- MgHfAu₂ (space group Fm3̄m): DFT-HSE06 (remark: without LO-TO splitting) top optical phonon 238 cm-1
- Sn₅GeSi₃C (space group Cm), (001) biaxial strain, ε = -4.5%: PET-OMat-S (machine-learned potential) lowest optical phonon at the zone centre (negative if imaginary) 38.98 cm⁻¹
- SrCa₂SSe₂ (space group Immm), (001) biaxial strain, ε = -2.4%: PET-MAD-S 1.6 (machine-learned potential) energy relative to the unstrained cell 10.37 meV/atom, mean in-plane stress, positive in tension -2.709 GPa
- Ti₆O (space group P3̄1m), (112̄0) biaxial strain, ε = -1%: SevenNet-l3i5 (machine-learned potential) (remark: without LO-TO splitting) top optical phonon 432 cm-1
- CuHg₂GaTe₂S₂ (space group C2): DFT-r2SCAN highest zone-centre vibration of the computed cell 307.6 cm⁻¹, energy of mixing from CuHg2GaTe4 and CuHg2GaS4 in the I-42m structure 21.15 meV/atom
- W₂GaC (space group P6₃/mmc): rSCAN density of states within about 0.2 eV of the Fermi level 0.506 states/eV per atom
- Ag₂HgGeSe₃Te (space group Cm), at a pressure of 4 GPa: DFT-r2SCAN (remark: without LO-TO splitting) top optical phonon 296 cm-1
- TaGe (space group Cmcm): DFT (LDA) calculated band gap 0.00 eV
- InAl3N2As2 (space group P3m1): MACE-MPA-0 (machine-learned potential) energy of formation -0.36 eV/atom
- MgSbS₂Br (space group C2/m): SCAN energy of formation -1.05 eV/atom
- Li₃AgBr₃I (space group Cm): DFT-HSE06 calculated band gap 4.34 eV
- CoB (space group Pnma), -1.6% biaxial strain in the (001) plane: DFT-HSE06 volume 7.3 Å³/atom; vs lab value: unstrained CoB (Pnma): volume 7.86 Å³/atom (diffraction)